DFT results

Ti3MnFe4Co4AlSi3 [Fm-3m]; r2SCAN; B$_0$: 222 GPa
fluorite-type CoF$_2$; r2SCAN+U; B$_0$: 139 GPa [experiment: CoF2 (P42/mnm): bulk modulus 108.7 GPa]
SrLaFeTiSiN3 [P4/nmm]; r2SCAN; B$_0$: 132 GPa
Ni$_3$BeSi$_4$ [R$\bar{3}$m]; r2SCAN; B$_0$: 177 GPa
brownmillerite-type Ca$_2$CoAlO$_5$; r2SCAN+U; B$_0$: 139 GPa
HgZnTe2 [P-4m2]; r2SCAN; B$_0$: 45 GPa
Y2MoFe3 [R-3m]; r2SCAN; B$_0$: 102 GPa
NbVSe$_6$ [Pm]; r2SCAN+rVV10; B$_0$: 43 GPa
BaCO$_3$ [P$\bar{6}$2m]; r2SCAN; B$_0$: 67 GPa [experiment: BaCO3 (witherite, Pnma): bulk modulus 50 GPa (diamond-anvil direct volume measurement)]
SrMo5O8 [P21/c]; r2SCAN; B$_0$: 185 GPa
Na$_6$Cd$_2$O$_2$(O$_2$)$_3$ [P$\bar{6}$m2]; r2SCAN+rVV10; B$_0$: 70 GPa
MnO [P63/m]; r2SCAN+U; B$_0$: 89 GPa [experiment: MnO (Fm-3m): bulk modulus 146.7 GPa (300 K, isothermal)]